Calculated properties

Al3Ga [P2_1/m, no. 11], (1 0 0) surface plane, 6.6 Å thick film
functional: DFT-PBE
WF: 4.2 eV

carbon (C) [R-3m, no. 166], nanosheet, 1L
functional: rev-vdW-DF2
remark: doubtful
WF: 4.4 eV
measured: C (P63/mmc): work function 4.8 eV (film, 7 layers, Kelvin probe force microscopy in ultra-high vacuum)

titanium nitride (TiN), (0 0 1) surface plane, 17.0 Å thick film
functional: AM05
WF: 2.8 eV
measured: TiN (Fm-3m): work function 4.6 eV

indium phosphide (InP), film, in (110) orientation,, ~10 Å thick, outermost In replaced by Ga
functional: PW91
WF: 5.0 eV